First-principles data

[GW (G0W0 from r²SCAN)] AlNaAsH (space group P6₃mc, #186), -1% [112̄0] uniaxial strain: computed Eg^dir = 3.912 eV
[PBEsol] RbLi2AsBr6 (space group R-3): ΘD (elastic) = 152.1 K
[MS0] AlIn₂P₂Sb (space group P3̄m1, #164): formation energy from the elements = -0.1 eV per atom
[LDA] TeS2 (space group C2): computed band gap = 1.0 eV
[HSE12] InTi₃B (space group Pm3̄m, #221): average volume per atom = 16 A^3/atom
[LDA] Ge₂N₂O (space group I4/mmm, #139): density of electronic states g(E) within roughly 0.2 eV on either side of the Fermi level = 0.137 states/eV per atom
[PBEsol+D3(BJ)] CuCa₂SrBa (space group P4/mmm, #123): formation energy from the elements = 0.1 eV per atom
[PBEsol] In₂HgCu₂SeS₄ (space group Cm, #8): G_Hill = 22.98 GPa, Hill-averaged Young's modulus = 62.08 GPa, frequency of the highest optical mode at Γ in the computed cell = 323.2 cm^-1, mixing enthalpy with respect to Cm Cu₂HgIn₂S₅ and Cm Cu₂HgIn₂Se₅ = 4.739 meV atom⁻¹, Poisson's ratio (Hill) = 0.350, polycrystalline P-wave velocity = 4.186 km s⁻¹
[r2SCAN] Al₄CdAs₄S (space group R3m, #160), +1.5% biaxial strain in (0001), no Poisson relaxation: total energy per atom referenced to zero strain = 5.433 meV atom⁻¹, average in-plane stress (σxx + σyy)/2 (tensile > 0) = 2.487 GPa
[HSE06] Sr₂AsI (space group R3̄m, #166), +3% [11̄00] uniaxial strain: computed Eg^dir = 2.297 eV, total energy per atom referenced to zero strain = 4.935 meV atom⁻¹, axial stress under uniaxial loading (tensile positive) = 1.457 GPa
[rev-vdW-DF2] K₂Rb₃CsAs₂ (space group P3m1, #156), +2% [0001] uniaxial strain: density of electronic states g(E) within roughly 0.2 eV on either side of the Fermi level = 0.689 states/eV per atom
[PBEsol] CsCl-type TlLa: K0 = 55 GPa
[PBEsol] AlGa₂InSbAs₃ (space group Amm2, #38): average volume per atom = 26 A^3/atom
[HSE06] Ir₃Ta (space group P6₃/mmc, #194): computed band gap = 0.0 eV
[LDA] TiAl2 (space group Cmmm): average volume per atom = 15 A^3/atom; vs measured: volume = 16.09 Å³/atom (diffraction)
[HSE06] RbAlO2 (space group I-42d): computed band gap = 5.6 eV
[HSE03] GaCo₂Y₃ (space group P4/mmm, #123): net magnetization = 0.3 μ_B/atom
[WC] Ga₂CuAuTe₃Se (space group Cm, #8) (remark: doubtful: it includes the strain energy of another functional's geometry): formation energy from the elements = -0.2 eV per atom
[r2SCAN] AlZn₂CuTe₄ (space group I4̄2m, #121): reciprocal of the direction-averaged inverse hole effective mass = 0.316 m_0
[r2SCAN] Cs2TaSBr5 (space group I4mm) (remark: doubtful): conduction-band effective mass = 1.47 m_0
[HSE06] Ir₂HfSi₂ (space group I4/mmm, #139) (remark: without LO-TO splitting): top zone-centre optical mode = 595 cm^-1
[GW (G0W0 from r²SCAN)] Ti₂BaSrN₄ (space group P4mm, #99): computed band gap = 1.9 eV
[GW (G0W0 from PBEsol)] CaCsAs (space group P4/nmm, #129): computed band gap = 2.3 eV
[r2SCAN] Ga₃BP₄ (space group P4̄m2, #115) (remark: without LO-TO splitting): top zone-centre optical mode = 645 cm^-1